ordered BaTa2Se2.5S1.5 (Cm, monoclinic) | r²SCAN+rVV10 | compression modulus: 76 GPa
FeCrO3 (iron chromium oxide) (R-3, rhombohedral) | r²SCAN+U | compression modulus: 222 GPa
CuBe3 (P-4m2) | GGA-PBE | compression modulus: 134 GPa
CuBeS2 (copper beryllium sulfide) (I-42d, tetragonal) | GGA-PBE | compression modulus: 86 GPa
niobium nitride (P-62m, hexagonal) | r²SCAN | compression modulus: 300 GPa; vs experiment: NbN (hexagonal epsilon-NbN, P63/mmc): bulk modulus = 360 GPa (powder, synchrotron XRD in diamond-anvil cell)
Cs2NiHgH6 (cesium nickel mercury hydride) (Fm-3m, cubic) | r²SCAN+rVV10 | compression modulus: 19 GPa
ThSeS (P21/c, monoclinic) | r²SCAN+rVV10 | compression modulus: 53 GPa
CsNaLa2O4 (P-1) | r²SCAN+rVV10 | compression modulus: 67 GPa